{"formula": "ThSiTe", "sg": "#139", "xc": "r2SCAN", "calculated band gap [eV]": 0.00}
{"formula": "BiSbSe3", "case": "2D form", "xc": "PET-OMat-S+D3(BJ) (machine-learned potential)", "formation energy per atom [eV per atom]": -0.27}
{"formula": "Ni2Pt2GeSi3", "sg": "#6", "case": "1 + 1 superlattice", "xc": "MACE-MPA-0 (machine-learned potential)", "G_Hill [GPa]": 65.46, "E_VRH [GPa]": 172.8, "highest zone-center phonon frequency of the computed cell [cm-1]": 359.7}
{"formula": "InAuB2C2", "sg": "#164", "xc": "rVV10", "calculated density [g/cm3]": 7.648, "⟨dNN⟩ [Å]": 2.007, "unit cell dimension a [Å]": 2.794, "unit-cell parameter c [Å]": 11.48, "avg. distance from In to its 12 NNs [Å]": 2.969}
{"formula": "TaVNb2N4", "sg": "#25", "case": "1 + 1 superlattice", "xc": "PBE", "remark": "doubtful: it includes the strain energy of another functional's geometry", "formation energy per atom [eV per atom]": -1.10}
{"formula": "cubic strontium zirconium trioxide", "sg": "#221", "xc": "PBEsol+U", "remark": "doubtful", "hole effective mass mh* harmonically averaged over directions [m₀]": 1.219}
{"formula": "Ag2InSn", "sg": "#13", "case": "2 + 2 superlattice", "xc": "PBE", "remark": "doubtful: it includes the strain energy of another functional's geometry", "formation energy per atom [eV per atom]": 0.07}
{"formula": "indium(II) sulfide (InS)", "case": "2D form", "xc": "r2SCAN+D3(BJ)", "ionization potential (IP) [eV]": 6.70}
{"formula": "WSSe", "case": "2D form, two layers, parallel, Se over a hollow", "xc": "HSE06@PBE", "remark": "doubtful", "ionization potential (IP) [eV]": 5.81}
{"formula": "RbNaLi2Se4", "sg": "#187", "case": "1 + 1 superlattice", "xc": "r2SCAN", "remark": "doubtful: it includes the strain energy of another functional's geometry", "formation energy per atom [eV per atom]": -0.85}
{"formula": "MgCdSi2As2P2", "sg": "#81", "case": "2 + 2 superlattice", "xc": "PBEsol", "hole effective mass mh* harmonically averaged over directions [m₀]": 0.270}
{"formula": "MoTe2", "case": "sheet", "xc": "rev-vdW-DF2", "ionization potential (IP) [eV]": 5.09}
{"formula": "RuPtNi2Ge4", "sg": "#6", "xc": "PBEsol", "formation energy per atom [eV per atom]": -0.38}
{"formula": "In2SeS", "case": "2D form, two layers, turned 180°, Se over In", "xc": "PBE+D3(BJ)", "interlayer binding energy Eb of the two sheets [J/m2]": 0.289}
{"formula": "InSbSeTe2", "case": "2D form, two layers, turned 180°, Te over Se", "xc": "HSE06@PBE", "calculated band gap [eV]": 0.69}
{"formula": "Be2YNbSi2", "sg": "P-3m1", "xc": "WC", "remark": "doubtful: it includes the strain energy of another functional's geometry", "formation energy per atom [eV per atom]": -0.59}
{"formula": "cadmium difluoride (CdF2)", "case": "2D form, two layers, parallel, F over a deeper F", "xc": "PBE+D3(BJ)", "ionization potential (IP) [eV]": 8.76}
{"formula": "FePtPdNi", "sg": "#47", "xc": "PBE", "density of states within about 0.4 eV of the Fermi energy [states/eV per atom]": 0.934, "spin polarisation of the electronic states near the Fermi level [%]": -51.82, "maximum local spin moment [μB]": 3.223}
{"formula": "CsCl-type rubidium chloride", "measured": "RbCl (NaCl structure, Fm-3m): longitudinal speed of sound = 3.093 km/s (polycrystal, derived from elastic constants and density, VRH average), transverse speed of sound = 1.657 km/s (polycrystal, derived from elastic constants and density, VRH average), Debye temperature = 169 K (298 K, from elastic constants)", "xc": "PBE", "longitudinal acoustic velocity (polycrystalline average) [km/s]": 3.015, "polycrystalline shear wave velocity [km/s]": 1.664, "Debye temperature from elastic wave velocities [K]": 174.1}
{"formula": "cubic caesium lead chloride", "sg": "#221", "xc": "PBEsol", "formation energy per atom [eV per atom]": -1.54}
{"formula": "CsRbSn2Br6", "sg": "P4/mmm", "case": "1 + 1 superlattice", "xc": "PBE", "effective mass of electrons [m₀]": 0.13}
{"formula": "Hf2TiSnC2O2", "sg": "#6", "case": "2 + 2 superlattice", "xc": "LAK", "calculated band gap [eV]": 0.00}
{"formula": "MnP-type platinum monosilicide", "measured": "formation enthalpy = -120 kJ/mol (298.15 K)", "xc": "PBE", "remark": "doubtful: it includes the strain energy of another functional's geometry", "formation energy per atom [eV per atom]": -0.62}
{"formula": "Li2VSeS", "sg": "Cmm2", "case": "2 + 2 superlattice", "xc": "SCAN", "total magnetic moment per atom [Bohr magnetons per atom]": 0.50}
{"formula": "PdIrCo4Pt2", "sg": "P2/c", "case": "2 + 2 superlattice", "xc": "PBEsol", "atomic volume [A^3/atom]": 12.8}
{"formula": "SiGeC6", "sg": "#115", "case": "1 + 1 superlattice", "xc": "PBEsol+D3", "hole effective mass mh* harmonically averaged over directions [m₀]": 0.430, "G_Hill [GPa]": 247.8, "E_VRH [GPa]": 575.7, "C11 [GPa]": 626.6, "C12 [GPa]": 34.42, "C13 [GPa]": 145.4}
{"formula": "BaNi2AsP", "sg": "#65", "case": "1 + 1 superlattice", "xc": "MACE-MPA-0 (machine-learned potential)", "atomic volume [A^3/atom]": 19.4}
{"formula": "BiSbTe3", "case": "2D form", "xc": "PBE+D3(BJ)", "formation energy per atom [eV per atom]": -0.08}
{"formula": "gallium monotelluride (GaTe)", "case": "2D form, two layers, turned 180°, Te over a hollow", "xc": "HSE06@PBE", "calculated band gap [eV]": 1.36}
{"formula": "GST-124 (GeSb2Te4)", "case": "2D form", "xc": "PBE", "remark": "doubtful", "ionization potential (IP) [eV]": 4.55}
{"formula": "NbSiC2", "sg": "#186", "xc": "PBEsol", "formation energy per atom [eV per atom]": 0.14}
{"formula": "Mg4SiGe", "sg": "P4/nmm", "case": "2 + 2 superlattice", "xc": "PBEsol", "formation energy per atom [eV per atom]": -0.22}